Calculated properties

tetragonal barium molybdate(VI), $\mathrm{Ni_{Mo}}$, 1 in 4
functional: HSE06 hybrid DFT
lattice parameter a: 5.601 Å
lattice constant c: 12.90 Å
mean dopant–neighbour distance over the 4 closest atoms: 1.723 Å
lattice volume change on a per-atom basis: 0.014 %

Ti$_{2}$In$_{5}$ (space group P4/mbm, no. 127)
functional: r2SCAN meta-GGA
lattice parameter a: 10.04 Å
lattice constant c: 2.985 Å
expt.: a = 10.004, c = 2.998 Å (single crystal, X-ray diffraction)

In$_{4}$Se$_{3}$S (space group Pmm2, no. 25), $\mathrm{Si_{In}}$ (site 4 of 4), 1 in 16
functional: r2SCAN+D3(BJ)
lattice parameter a: 3.969 Å
lattice parameter b: 16.55 Å
lattice constant c: 6.950 Å
mean dopant–neighbour distance over the 4 closest atoms: 2.385 Å
lattice volume change on a per-atom basis: -0.942 %

Y4Co3Zn (space group Pmm2)
functional: r2SCAN meta-GGA
lattice parameter a: 3.958 Å
lattice parameter b: 3.963 Å
lattice constant c: 11.07 Å